DFT results

[HSE] LaTiNO2 in I212121: mean atomic volume = 12 Å³ per atom
[r²SCAN] Pt8Ta3Hf in Immm: mean atomic volume = 16 Å³ per atom
[GGA-PBEsol] In2Ni2Sb in P-3m1: mean atomic volume = 18 Å³ per atom
[GGA-PBEsol] Pb3SnSeTe3 in R3m: mean atomic volume = 32 Å³ per atom
[r²SCAN] CsCl-type HfCo: mean atomic volume = 16 Å³ per atom [expt.: volume = 15.84 Å³/atom (diffraction)]
[LDA+U] TiBi2ZnO6 in R3: mean atomic volume = 12 Å³ per atom
[r²SCAN] Pb2CdS2Se in P-3m1: mean atomic volume = 25 Å³ per atom
[GGA-PBEsol] NbTiCN in Pmm2: mean atomic volume = 11 Å³ per atom
[Stillinger-Weber (force field)] CdZn3S3Se in R3m: mean atomic volume = 22 Å³ per atom
[MACE-MPA-0 (machine-learned potential)] LaCsS2O8 in P-3m1: mean atomic volume = 21 Å³ per atom [expt.: LaCsS2O8 (P21/c): volume = 15.53 Å³/atom (diffraction)]
[r²SCAN] ordered In0.8Ga0.2P0.6As0.4 in R3m, +1.5% [11-20] uniaxial strain: mean atomic volume = 26 Å³ per atom
[r²SCAN] CuPt-ordered Ga2AsSb in R3m, +1.5% biaxial strain in the (0001) plane: mean atomic volume = 26 Å³ per atom
[PET-OMat-S+D3(BJ) (machine-learned potential)] PdRb2H6 in Fm-3m, +0.8% [110] uniaxial strain: mean atomic volume = 17 Å³ per atom
[r²SCAN] ordered SnSe0.6Te0.4 in C2/m: mean atomic volume = 29 Å³ per atom
[DFT-LDA] Au2Mg2Ba in I4/mmm: mean atomic volume = 24 Å³ per atom
[DFT-LDA] rock-salt ZrN in Fm-3m: mean atomic volume = 11 Å³ per atom [expt.: volume = 11.99 Å³/atom (diffraction)]